{"compound": "barium lanthanum yttrium oxide (Ba3LaY8O16)", "space_group": "Pmn2_1", "method": "r2SCAN", "mass per unit volume [g/cm³]": 5.87, "decomposition energy (negative if stable) [meV per atom]": 28, "crystal binding energy relative to isolated atoms [eV atom⁻¹]": 6.74, "density of states at the Fermi level [per eV per atom]": 0.07}
{"compound": "zirconium oxide (Zr2O)", "space_group": "I4_1/amd", "method": "r2SCAN", "formation energy per atom [eV atom⁻¹]": -1.91}
{"compound": "Na3Dy4AgCu24O32", "space_group": "Im-3", "method": "r2SCAN+U", "remark": "4f moments left out", "max. atomic moment [Bohr magnetons]": 0.60, "saturation magnetic polarisation J_s [T]": 0.00, "energy change from FM to the most stable non-FM ordering [meV per magnetic atom]": -69.6}
{"compound": "CsLaO2", "space_group": "R-3m", "method": "a learned potential, on slabs that it relaxed and DFT didn't", "⟨γ⟩_Wulff (MLIP-relaxed slabs, not DFT-relaxed) [J/m2]": 0.53, "area fraction of the dominant facet family in the Wulff shape (MLIP-relaxed slabs, no DFT relaxation) [%]": 72, "equilibrium morphology flatness from MLFF-optimised slabs without DFT re-optimisation": 1.3, "equilibrium morphology elongation (slabs optimised with an ML potential, not with DFT)": 1, "sphericity of the equilibrium crystal shape from slabs relaxed with a machine-learning potential rather than DFT": 0.85}
{"compound": "PbTa2O6", "space_group": "P-31m", "method": "HSE06", "calculated energy gap [eV]": 3.93}
{"compound": "As2Te2Se", "space_group": "R-3m", "method": "optB86b-vdW", "net spin moment [μB per atom]": 0.00}
{"compound": "LaAcCoAlO6", "space_group": "P4/nmm", "system": "(111) surface, no spin", "method": "r2SCAN", "ionisation energy [eV]": 4.04}
{"compound": "Mg19Zn21Al4Si40P84", "space_group": "C2", "method": "LAK", "mass per unit volume [g/cm³]": 2.76, "decomposition energy (negative if stable) [meV per atom]": 24}
{"compound": "Zr4Mn5Ni3", "space_group": "Amm2", "method": "r2SCAN", "net spin moment [μB per atom]": 0.62}
{"compound": "titanium tungsten carbide (Ti3WC4)", "space_group": "P6_3/mmc", "system": "(20-23) face", "method": "r2SCAN", "remark": "perhaps lowered by a distortion", "surface energy γ [J/m2]": 3.08}
{"compound": "Fe2AsP3", "space_group": "Pm", "method": "r2SCAN+rVV10", "mass per unit volume [g/cm³]": 5.91, "decomposition energy (negative if stable) [meV per atom]": 22, "crystal binding energy relative to isolated atoms [eV atom⁻¹]": 4.30}
{"compound": "InNbMo2O6", "space_group": "P-1", "method": "r2SCAN", "net spin moment [μB per atom]": 0.00}
{"compound": "PdSbAs", "space_group": "Pnma", "method": "a learned potential, on a structure that the potential relaxed and DFT didn't", "MLIP-relaxed volume (no DFT relaxation) [Å^3/atom]": 21.41, "formation energy from a machine-learning potential on its own relaxed structure without DFT relaxation [eV atom⁻¹]": -0.258, "ML-potential decomposition energy (negative if stable, structure relaxed by the potential and not by DFT) [meV per atom]": 146}
{"compound": "sodium silver aluminum oxide (NaAgAl2O4)", "space_group": "Pc", "method": "r2SCAN+rVV10", "net spin moment [μB per atom]": 0.00}
{"compound": "francium ruthenium phosphide (FrRu2P2)", "space_group": "Amm2", "method": "r2SCAN", "formation energy per atom [eV atom⁻¹]": -0.65}
{"compound": "scandium nitride (Sc15N17)", "space_group": "I4mm", "method": "r2SCAN+rVV10", "calculated energy gap [eV]": 0.46}
{"compound": "Ca2As2O7", "space_group": "C2", "method": "r2SCAN+rVV10", "mass per unit volume [g/cm³]": 3.63, "decomposition energy (negative if stable) [meV per atom]": 20, "crystal binding energy relative to isolated atoms [eV atom⁻¹]": 5.08}
{"compound": "calcium vanadium oxide (CaV4O8)", "space_group": "Cm", "method": "r2SCAN+U", "max. atomic moment [Bohr magnetons]": 1.44, "saturation magnetic polarisation J_s [T]": 0.00, "energy change from FM to the most stable non-FM ordering [meV per magnetic atom]": -1}
{"compound": "vanadium nitride (V9N4)", "space_group": "R-3m", "system": "(10-11) face", "method": "r2SCAN", "work function Φ [eV]": 4.42}
{"compound": "Cs2SiSb2", "space_group": "Ibam", "method": "r2SCANh", "net spin moment [μB per atom]": 0.00}
{"compound": "Hg2Mo3I7Br", "space_group": "P-1", "method": "r2SCAN+rVV10", "V/N [Å^3/atom]": 34.9}
{"compound": "BaI2", "space_group": "Fm-3m", "method": "HSE06", "calculated smallest direct band-gap energy E_g,dir [eV]": 4.50, "calculated band gap including spin-orbit coupling [eV]": 4.43, "mass per unit volume [g/cm³]": 4.52, "decomposition energy (negative if stable) [meV per atom]": -298, "measured": "BaI2 (orthorhombic, Pnma): density 5.15 g/cm³ (298 K)"}
{"compound": "barium cadmium oxide (BaCdO2)", "space_group": "P3_221", "method": "r2SCAN", "K_0 [GPa]": 75}
{"compound": "intermetallic TaCu6Ga4Al2", "space_group": "Immm", "method": "r2SCAN", "formation energy per atom [eV atom⁻¹]": -0.15}
{"compound": "zinc tungsten oxide (Zn3WO6)", "space_group": "Pa-3", "method": "HSE06", "calculated smallest direct band-gap energy E_g,dir [eV]": 4.19}
{"compound": "Ca15Sn(CN2)16", "space_group": "R-3m", "method": "B3LYP", "V/N [Å^3/atom]": 15.0}
{"compound": "thorium iron phosphide (ThFe4P12)", "space_group": "Im-3", "method": "r2SCAN", "V/N [Å^3/atom]": 13.9, "measured": "volume 13.96 Å³/atom (diffraction)"}
{"compound": "intermetallic CoRhGa2", "space_group": "Fm-3m", "method": "r2SCAN", "mass per unit volume [g/cm³]": 9.77, "decomposition energy (negative if stable) [meV per atom]": 12, "crystal binding energy relative to isolated atoms [eV atom⁻¹]": 4.41, "density of states at the Fermi level [per eV per atom]": 0.25}
{"compound": "intermetallic Hf2Re3Al", "space_group": "P6_3/mmc", "method": "r2SCAN", "net spin moment [μB per atom]": 0.00}
{"compound": "cobalt manganese oxide (CoMnO2)", "space_group": "R-3m", "method": "r2SCAN+U", "max. atomic moment [Bohr magnetons]": 4.22, "saturation magnetic polarisation J_s [T]": 0.00}
{"compound": "Ba3Sc2O5I2", "space_group": "I4/mmm", "method": "an estimate of Ce³⁺'s light (r2SCAN+U ΔSCF and a learned potential's force constants, scaled to measurement)", "estimated E_em (Ce³⁺, 5d→4f) [eV]": 2.90}
{"compound": "CsTa3Si6N12", "space_group": "P-62m", "system": "compare: mixture", "method": "PBEsol", "PBEsol equilibrium volume [Å^3/atom]": 12.97, "energy of formation ΔE_f (GGA-PBEsol) [eV atom⁻¹]": -1.192, "PBEsol max. site moment [Bohr magnetons]": 0.00}